First-principles data

HSE06+D3 gives a free-standing 2D crystal of HfTiS2Se2 (Pm, no. 6) (N = 2 layers) an energy of cleavage of 0.28 J m⁻². HSE gives SnGe11 (Pm, no. 6) a mean density of states in a window of roughly ±0.4 eV centred on EF of 0.018 states/eV per atom. r2SCAN+SOC predicts that a neutral Ba vacancy (site 1 of 2) in Ba3Sc2NbO9 (P-3m1, no. 164) (supercell size: 30 atoms, reference: pure elements) has an energy of formation of 10.08 eV. r²SCAN gives NbVFe2 (P4/mmm, no. 123) (remark: doubtful) a mean density of states in a window of roughly ±0.4 eV centred on EF of 0.818 states/eV per atom, an electron spin polarization in an energy window around EF of 17.07 % and a largest on-site spin moment of 2.296 μB. r²SCAN gives K2AcBiTe4 (P2/m) an average distance from K to its 6 nearest neighbors of 3.573 Å. PBEsol+D3 predicts that the (100) surface of MgLaAgSi2 (I-4m2) (6.4 Å film) (remark: doubtful) has a mean density of states in a window of roughly ±0.2 eV centred on EF of 0.623 states/eV per atom. mBEEF gives the (10-10) surface of NiAs-type BaO (P63/mmc) (16.2 Å film) an electron affinity of 0.85 eV. Experiment gives BaO (Fm-3m) an electron affinity of 0.57 eV (powder, quoted from Tsou and Hensley). GGA-PBEsol predicts that Zr3S (I-4, no. 82) has a theoretical bandgap energy of 0.00 eV. vdW-DF3-opt2 gives lautite (CuAsS) (remark: doubtful: it includes the strain energy of another functional's geometry) an E_form of -0.22 eV atom⁻¹. In experiments on it, the formation enthalpy is -64.3 kJ/mol (at 298 K, by electromotive force measurements). r²SCAN gives Pt8Te (I4/mmm) a mean density of states in a window of roughly ±0.4 eV centred on EF of 0.890 states/eV per atom. HSE predicts that a neutral V vacancy in VMo (Fd-3m) (32-atom cell) has a mean density of states in a window of roughly ±0.4 eV centred on EF of 0.706 states/eV per atom. GGA-PBEsol gives the (11-20) surface of SrCaNI (R-3m) (7.7 Å film) an IP of 3.35 eV. BEEF-vdW predicts that In6GaN2As5 (Cm, no. 8) has a mean density of states in a window of roughly ±0.4 eV centred on EF of 0.113 states/eV per atom. HSE gives the (11-20) facet of WMoGe2 (P-6m2, no. 187) (slab thickness = 9.5 Å) a work function of 4.49 eV. r2SCAN+SOC gives the (11-20) facet of BaPd2Ga (R-3m, no. 166) (slab thickness = 6.6 Å) a mean density of states in a window of roughly ±0.2 eV centred on EF of 0.452 states/eV per atom. MACE-MPA-0 (machine-learned potential) gives Ir2Co5 (R-3m, no. 166) an E_form of 0.08 eV atom⁻¹. r2SCAN+rVV10 gives CoPtSe4 (P2/m, no. 10) a theoretical bandgap energy of 0.00 eV. vdW-DF-C09 predicts that a neutral C vacancy in CrMn2C (Cmcm) (24-atom cell) has a mean density of states in a window of roughly ±0.4 eV centred on EF of 0.981 states/eV per atom. r2SCAN+D3(BJ) predicts that a neutral Tl-on-Fr antisite in Fr2NaTlCl6 (Fm-3m) (40-atom cell, from the pure elements) has an energy of formation of 2.52 eV. rVV10 predicts that BiSbSe2Te (P2_1/m, no. 11) has a G_Hill of 20.43 GPa, a VRH Young's modulus of 51.38 GPa and a polycrystalline Poisson's ratio ν (Hill average) of 0.257. GGA-PBEsol gives Mn on the Cr site in CrOF3 (P4_1, no. 76) (1/8 substitution) a total spin magnetic moment of the cell of 9 μB and a largest on-site spin moment of 1.506 μB. DFT-LDA gives a neutral Sn vacancy (site 2 of 4) in Sn4S3Se2Te3 (P3m1) (36-atom cell) a mean density of states in a window of roughly ±0.4 eV centred on EF of 0.228 states/eV per atom. GGA-PBEsol predicts that Cs2NH5 (Cm, no. 8) has an effective mass of electrons of 0.87 m_e. HSE06+D3 gives a free-standing 2D crystal of BiSeBr (P6_3mc, no. 186) (N = 4 layers) (remark: doubtful) an IP of 7.02 eV.